Computed values

As4HgSi2Zn (I-4), H_i center by r2SCAN, against HSE06's band edges → donor level below the CBM 0.52 eV, acceptor ionisation energy (EA − EV) 0.90 eV, min(ET − EV, EC − ET) for the deepest defect level 0.52 eV, formation energy of interstitial H⁺ with the Fermi level at the valence band maximum 0.92 eV
Ca3Hf2O7 (Cmc21) by r2SCAN meta-GGA → formation energy -3.58 eV per atom
Be2Hf (P6/mmm) by r2SCAN meta-GGA → cell volume per atom 13.1 A^3/atom
La2LiO16Sr6V3 (P-1), element: O by r2SCAN+U → surface oxygen vacancy formation energy 4.05 eV
GaIr5Ta4 (P2/m) by r2SCAN meta-GGA → cell volume per atom 15.6 A^3/atom
CuLi2O4V (Pmn21) by r2SCAN meta-GGA → magnetic moment 0.00 Bohr magnetons per atom
As4NaSi10 (C2/m) by r2SCAN meta-GGA → formation energy -0.06 eV per atom
Ga4N16Sb3TaZn8(010) (P1) by r2SCAN meta-GGA → surface energy 1.34 J/m²
Li2ZrO3 (Fddd) by r2SCAN meta-GGA → magnetic moment 0.00 Bohr magnetons per atom
Ga2Ni (Fm-3m) by r2SCAN meta-GGA → magnetic moment 0.00 Bohr magnetons per atom
Th2CuAu3 (P6/mmm), neutral Cu vacancy by DFT (PBEsol) → vacancy-induced Δμ_tot 0.00 μ_B
As2Ca8Ga2Se7 (P-3m1) by r2SCAN+rVV10 → G 39 GPa, Young's modulus (Y) 94 GPa
inverse spinel nickel gallium oxide (P4122) by HSE06 hybrid DFT → maximum local magnetic moment 1.70 μ_B, saturation magnetization 0.00 T, energy advantage of parallel spin alignment over the best alternative arrangement -2 meV per magnetic atom
AgHg2InS4(11-1) (Cm) by r2SCAN+rVV10 → surface energy 0.39 J/m²
Pb2TiOF6 (C2/m) by r2SCAN meta-GGA → K0 41 GPa
Al12Ba5O24Sn (P3) by r2SCAN meta-GGA → K0 83 GPa
O64SbZr31 (I-4m2) by r2SCAN meta-GGA → cell volume per atom 11.3 A^3/atom
Li4Mg2HfZr3N8 (R-3m) by r2SCAN meta-GGA → theoretical energy gap 1.79 eV
antimonic oxide (P21) by HSE06 hybrid DFT → cell volume per atom 12.5 A^3/atom [measured: Sb2O5 (C2/c): volume = 11.37 Å³/atom (diffraction)]
magnesium ditelluride (Pbca) by G0W0 with spin-orbit coupling → theoretical energy gap 2.01 eV
Pb2ScHf6N6 (P-3m1), (0001) surface, slab: large by RPBE → adsorption energy of atomic oxygen at the GGA-RPBE level -1.41 eV
CuGaGdGe24P5Si32 (P1) by r2SCAN meta-GGA → formation energy 0.01 eV per atom
C4LaTh3 (Cm) by r2SCAN+rVV10 → formation energy -0.33 eV per atom
F4K3O2TiTl (Cm) by DD-r2SCANH with spin-orbit coupling → theoretical energy gap 5.45 eV